Computed values

| Crystal | Space group | Case | Theory | Volume per atom [Å^3/atom] | measured |
|---|---|---|---|---|---|
| Sr2NbTiO6 | P4/mmm | +4.5% biaxial strain in the (001) plane | PET-OMAD-S (machine-learned potential) | 13.3 | - |
| Cs5RbBr6 | P2/m | -0.8% uniaxial strain along [100] | GGA-PBE | 41.3 | - |
| LiAlTi2O6 | Pmm2 | - | GGA-PBE | 13.3 | - |
| Fe3AlB | Pm-3m | - | GGA-PBEsol | 10.7 | - |
| rock-salt BaSe | Fm-3m | +1.6% biaxial strain in the (001) plane | MACE-MPA-0 (machine-learned potential) | 38.0 | unstrained BaSe (Fm-3m): volume 35.94 Å³/atom (diffraction) |
| TiAl3-type TaGa3 | - | - | GGA-PBE | 16.1 | volume 16.05 Å³/atom (diffraction) |
| Cu2HgSiTe4 | I-42m | at 4 gigapascals | GGA-PBEsol | 25.8 | - |
| FePdNi6 | P4/mmm | +3% equibiaxial strain in (001) | PET-OMat-S (machine-learned potential) | 11.8 | - |
| ordered Sn0.75Ge0.25O2 | Cmmm | - | GGA-PBEsol | 11.5 | - |
| Zr3CN2 | Immm | - | GGA-PBE | 12.5 | - |
| Lu6AuCd | Pm-3 | at 6 gigapascals | GGA-PBE | 23.6 | - |
| CrSeO6 | P4mm | - | PET-OMat-S (machine-learned potential) | 15.2 | - |